DFT results

formula	space group	case	measured	functional	remark	result
AuNb3	Pm-3n	-	-	MS2	-	spin moment of niobium 0.00 μ_B
B1 strontium telluride	-	-	-	HSE06+D3	-	ΔH_f -2.02 eV per atom
rocksalt ytterbium monoselenide	-	-	bulk modulus 61 GPa	r²SCAN+D4	-	incompressibility 58 GPa
Ba2CuTeO6	C2/m	-	-	SCAN	without LO-TO splitting	highest phonon wavenumber at q = 0 (without LO–TO splitting) 703 1/cm
Na2SO3 (sodium sulfite)	P-3	-	a = 5.451, c = 6.152 Å (hexagonal)	r²SCAN+D3	-	lattice constant a 5.420 Å; unit-cell parameter c 5.974 Å
Li2GeO3 (lithium metagermanate)	Cmc21	-	volume 10.66 Å³/atom (diffraction)	vdW-DF3-opt2	-	volume 10.7 Å^3/atom
inverse spinel nickel ferrite	Imma	-	-	vdW-DF2	-	volume 11.0 Å^3/atom
Heusler GaNbNi2	Fm-3m	-	-	r²SCAN+rVV10	-	ΔH_f -0.37 eV per atom
K4Nb6O17	Pna21	-	-	r²SCAN+rVV10	without LO-TO splitting	highest phonon wavenumber at q = 0 (without LO–TO splitting) 924 1/cm
perovskite KNiF3	Pm-3m	-	-	B3LYP	-	ΔH_f -2.76 eV per atom
monoclinic chlorate of potash	-	-	volume 17.05 Å³/atom (diffraction)	BEEF-vdW	-	volume 19.0 Å^3/atom
zircon-type lutetium phosphate	I41/amd	-	optical gap 8.6 eV (host exciton creation energy)	HSEsol	-	computed band-gap energy 8.07 eV
Ba5Nb4O15	P-3m1	-	a = 5.788, c = 11.778 Å (5H)	optB88-vdW	-	lattice constant a 5.824 Å; unit-cell parameter c 11.825 Å
rutile zinc fluoride	-	-	-	DFT-HSE06	-	total (electronic + ionic) dielectric constant 7.7
A15 SnV3	Pm-3n	-	formation enthalpy -66.9 kJ/mol (cubic, 298 K)	BLYP	-	ΔH_f 0.08 eV per atom
Pb4B2O10S	P21/c	-	-	AM05	-	lattice constant a 6.997 Å; cell parameter along the b axis 16.092 Å; unit-cell parameter c 9.622 Å; beta 109.11 deg
double perovskite AgTlCs2Br6	-	-	-	HSEsol	-	ΔH_f -1.15 eV per atom
pyrochlore silver antimonate	-	-	a = 10.32 Å (pyrochlore type, X-ray powder diffraction)	r²SCAN+D3	-	lattice constant a 10.252 Å
alpha-germanium selenide	-	-	a = 10.833, b = 3.836, c = 4.395 Å (orthorhombic alpha-GeSe, single crystal, 250.7 K, Pnma setting, single-crystal XRD, on the paper's own axes)	AM05	-	lattice constant a 10.737 Å; cell parameter along the b axis 3.836 Å; unit-cell parameter c 4.357 Å
cubic Laves phase Zn2Hf	-	-	a = 7.32 Å (experimental value quoted from Drašner and Blažina)	BEEF-vdW	-	lattice constant a 7.374 Å
rock-salt ZrC	Fm-3m	-	bulk modulus 209 GPa (ultrasonic)	RPBE	-	incompressibility 213 GPa
spinel-type potassium zinc cyanide	-	-	-	r²SCANh	-	rigidity modulus μ of the isotropic aggregate 4.38 GPa; polycrystalline elastic modulus E 12.2 GPa; Poisson's ratio (polycrystalline average) 0.392; C11 26.8 GPa; C12 14.9 GPa; C13 14.9 GPa
Sn3Lu5	P63/mcm	-	-	vdW-DF2	-	lattice constant a 8.928 Å; unit-cell parameter c 6.540 Å
CuBaSeF	P4/nmm	at the r2SCAN geometry	band gap 3.0 eV (P4/nmm, 298 K, bulk, undoped)	an optimally tuned hybrid with spin-orbit coupling	-	computed E_g (direct) 2.91 eV